## In4NPAs2 (P-42m)
PET-MAD-S 1.6 (machine-learned potential) results
c$_{44}$: 37.43 GPa
ν$_{H}$: 0.324
Vickers hardness predicted by an empirical model: 4.361 GPa
polycrystalline P-wave velocity: 4.423 km s⁻¹
speed of sound (shear waves, polycrystal): 2.258 km s⁻¹
Debye temperature from elastic wave velocities: 261.2 K

## AlB$_{2}$N$_{3}$ (P6$_{3}$mc), (0001)-plane biaxial strain: -0.5%
DFT (PBEsol) results
min. optical phonon freq. at Γ (imag. as negative): 118.7 1/cm
lattice thermal conductivity (κ$_{xx}$ + κ$_{yy}$ + κ$_{zz}$)/3 at room temperature: 118.0 W/(m·K)
κ$_{ph}$(300 K) perpendicular to the c axis: 141.0 W/(m·K)
c-axis lattice thermal conductivity at room temperature: 72.09 W/(m·K)
κ$_{l}$,avg (300 K, no isotope scattering): 126.0 W/(m·K)

## MoW$_{2}$N$_{3}$ (R32)
DFT (PBEsol) results
N(E) within ~0.2 eV of E$_{F}$: 0.489 states/eV per atom
isotropic shear modulus μ (Hill approximation): 179.7 GPa
Hill-averaged Young's modulus: 468.5 GPa
c$_{11}$: 670.9 GPa
c$_{12}$: 199.5 GPa
c$_{13}$: 273.7 GPa

## RbMgTlF$_{4}$ (I4mm)
r2SCAN meta-GGA results
cell parameter a: 4.031 Å
unit-cell edge length c: 14.04 Å
D$_{calc}$: 5.678 g/cm^3
mean NN distance: 2.238 Å

## ordered In$_{0.75}$Al$_{0.25}$P (R3m)
HSE06 hybrid DFT results
computed band-gap energy: 1.83 eV
expt.: In0.75Al0.25P (alloy, P63mc): band gap 2.05 eV (nanostructure, 300 K, cathodoluminescence)

## 1T-palladium diselenide (P-3m1)
rev-vdW-DF2 results
N(E) within ~0.4 eV of E$_{F}$: 0.400 states/eV per atom

## Pb2GaNbO6 (P4/mmm)
DFT (PBEsol) results
remark: doubtful
average electron effective mass: 0.41 m_e

## SrCa$_{2}$Au$_{3}$ (P4/mmm)
MS-B86bl results
N(E) within ~0.2 eV of E$_{F}$: 0.687 states/eV per atom